First-principles data

We ran PET-OMat-S (machine-learned potential) on the W-Mo-Co compound WMoCo6 (#187) (-1% biaxial strain in the (0001) plane) and found that its volume is 11.3 Å³ per atom.
When hexagonal gallium mononitride (+2% uniaxial strain along [1-100]) is calculated with PET-MAD-S 1.6 (machine-learned potential), the volume is 11.5 Å³ per atom. When unstrained GaN (P63mc) is measured, the volume is 11.52 Å³/atom (diffraction).
We ran r²SCAN+rVV10 on HfZrSnO6 (P3m1) (at 5 GPa) and found that its hole mass (harmonic mean over directions) is 0.969 m_e.
When Al8Se5S3 (#6) is calculated with PBE+D3(BJ), the lattice constant a is 6.335 Å, the lattice constant b is 3.661 Å, the lattice constant c is 16.19 Å, the density is 3.126 g/cm³, the mean distance to the nearest neighbour is 2.375 Å and the β of the conventional cell is 90.33 °.